Computed values

We ran r²SCAN+D3 on B2 HfRh and found that its formation energy per atom is -0.9 eV atom⁻¹. Measurements on HfRh (Pm-3m) find a formation enthalpy of -191.6 kJ/mol (experimental value quoted from Topor and Kleppa).
We ran PBEsol on C15 SmRh2 and found that its formation energy per atom is -0.7 eV atom⁻¹. Experimentally, SmRh2 (Fd-3m) has a formation enthalpy of -197 kJ/mol (by direct synthesis calorimetry).
We ran BLYP on hexagonal NbSi2 and found that its formation energy per atom is -0.2 eV atom⁻¹. In experiments on it, the formation enthalpy is -138 kJ/mol (298 K).
We ran LDA on L12 CrPt3 and found that its formation energy per atom is -0.2 eV atom⁻¹.
We ran vdW-DF3-opt2 on chalcopyrite CuGaTe2 and found that its formation energy per atom is -0.2 eV atom⁻¹. As measured, it has a formation enthalpy of -168.2 kJ/mol, or -0.4358 eV/atom.
We ran HSE06+D3 on TiBe12 in I4/mmm and found that its formation energy per atom is -0.2 eV atom⁻¹.
When Ni3TeO6 in R3 is calculated with BLYP, the formation energy per atom is -0.8 eV atom⁻¹. In experiments on it, the formation enthalpy is -1265 kJ/mol (powder, 298 K, transpiration vapour pressure).
When spinel CoCr2O4 is calculated with LAK, the formation energy per atom is -2.3 eV atom⁻¹. In the lab, it shows a formation enthalpy of -1432.2 kJ/mol, or -2.1205 eV/atom (spinel, 298 K).
When ZrW2O8 in P213 is calculated with PBEsol, the formation energy per atom is -2.5 eV atom⁻¹.
When CsGeB3O7 in Pna21 is calculated with r²SCANh, the formation energy per atom is -2.4 eV atom⁻¹.
We ran MACE-MPA-0 (a learned potential that was trained on PBE), at its own relaxed structure and not DFT's on Heusler Pd2HfAl in Fm-3m and found that its formation energy per atom is -0.8 eV atom⁻¹.
We ran revTPSS on L12 ScPt3 in Pm-3m and found that its formation energy per atom is -1.0 eV atom⁻¹. In the lab, ScPt3 (Pm-3m) shows a formation enthalpy of -0.98 eV/atom.
We ran AM05 on La3LuSe6 in Pnnm and found that its formation energy per atom is -2.0 eV atom⁻¹.
We ran MS2 on calciotantite (CaTa4O11) and found that its formation energy per atom is -3.0 eV atom⁻¹.
We ran MS2 on CaV2O6 in C2/m and found that its formation energy per atom is -2.7 eV atom⁻¹. As measured, CaV2O6 (C2/m) has a formation enthalpy of -2329 kJ/mol (298 K, Kubaschewski's thermochemical tables).
We ran vdW-DF-cx on HgCl in I4/mmm and found that its formation energy per atom is -0.6 eV atom⁻¹. Experimentally, HgCl (I4/mmm) has a formation enthalpy of -265.22 kJ/mol for Hg2Cl2 (298 K).
We ran PBE0 on NaBrO3 in P213 and found that its formation energy per atom is -0.5 eV atom⁻¹. In experiments on it, the formation enthalpy is -334.1 kJ/mol, or -0.6925 eV/atom (298.15 K, National Bureau of Standards evaluation of thermochemical measurements).
When YCd4O(BO3)3 in Cm is calculated with r2SCAN, the formation energy per atom is -2.2 eV atom⁻¹.
We ran PBE on cubic Rb2TeBr6 and found that its formation energy per atom is -1.1 eV atom⁻¹.
We ran RPBE on tetragonal NdVO4 and found that its formation energy per atom is -2.9 eV atom⁻¹.
We ran r²SCAN+rVV10 on tetragonal Mo5Si3 and found that its formation energy per atom is -0.4 eV atom⁻¹. When Mo5Si3 (I4/mcm) is measured, the formation enthalpy is -74 kcal/mol (298 K).
When monoclinic TlGaSe2 is calculated with r2SCAN, the formation energy per atom is -0.7 eV atom⁻¹.
When TiMn2 in P63/mmc is calculated with AM05, the formation energy per atom is -0.3 eV atom⁻¹. Experiment gives it a formation enthalpy of -87 kJ/mol (give or take 0.023, at 298 K, by drop calorimetry).
When fluorite-type LaH2 in Fm-3m (on the r2SCAN structure) is calculated with RPA, the formation energy per atom is -0.7 eV atom⁻¹. Experimentally, it has a formation enthalpy of -48.3 kcal/mol (298 K).